Calculated properties

Formula & Symmetry & Case & observed & Functional & Atomic volume [A^3/atom] \\
\hline
Rh2NbMg & P4/mmm, no. 123 & - & - & TM & 15 \\
NbInS4 & P2/c, no. 13 & - & - & r2SCAN+D3(BJ)-ATM & 21 \\
LaYO3 & P-3m1 & at 7.5 GPa & - & PBEsol & 14 \\
Nb2HfTe6 & P-31m, no. 162 & - & - & HSE06+D3(BJ) & 25 \\
BiAg2In & Pm, no. 6 & under 8 GPa pressure & - & PBEsol & 20 \\
rock-salt ScN & Fm-3m & +1.5% biaxial strain in the (110) plane & unstrained ScN (Fm-3m): volume 11.39 Å³/atom (diffraction) & OFR2 & 12 \\
Pb3S2Se & C2/c, no. 15 & under biaxial strain of -1.6% in the (001) plane & - & LDA & 26 \\
Sr3Ba3O2S4 & Cm, no. 8 & - & - & SevenNet-0 (machine-learned potential) & 27 \\
Y2NiSiO6 & R-3, no. 148 & - & - & HSE06 & 10 \\
CoNi3Al8 & Pm-3m & - & - & EAM (force field) & 15 \\
EuSi2 (europium disilicide) & I4/mmm, no. 139 & - & EuSi2 (P6/mmm): volume 21.24 Å³/atom (diffraction) & PET-OMat-S (machine-learned potential) & 25 \\
Zn2CsRbP2 & P-3m1, no. 164 & - & - & PBEsol & 26 \\
Al2CuIrRu2 & F222, no. 22 & - & - & vdW-DF-cx & 14 \\
Ag2TeI4 & I4/m, no. 87 & under biaxial strain of +1.6% in the (100) plane & - & GFN1-xTB (tight binding) & 36 \\
Ta2ZrSi2 & P4/mbm, no. 127 & - & - & BEEF-vdW & 17 \\
GaCuPdIr & F-43m, no. 216 & under 10 GPa pressure & - & r2SCAN & 13 \\
HgZnSe2 & Cm, no. 8 & uniaxial strain ε = +2% along [001] & - & TPSSh & 26 \\
Co4NiTa & F-43m, no. 216 & - & - & PBEsol & 11 \\
Pb5SeTe4 & C2/m & - & - & PBEsol & 32 \\
antiperovskite tetramanganese nitride & Pm-3m, no. 221 & - & volume 11.57 Å³/atom (diffraction) & mBEEF & 12 \\
Hf2Ta2CN3 & Cmmm & - & - & MACE-MPA-0 (machine-learned potential) & 11 \\
PdAuSb & F-43m, no. 216 & - & - & r2SCAN & 21 \\
GeS (germanium(II) sulfide) & P4/nmm, no. 129 & - & GeS (Pnma): volume 20.54 Å³/atom (diffraction) & optB88-vdW & 21 \\
CdPb4S3Se2 & I4mm, no. 107 & - & - & r2SCAN+SOC & 27 \\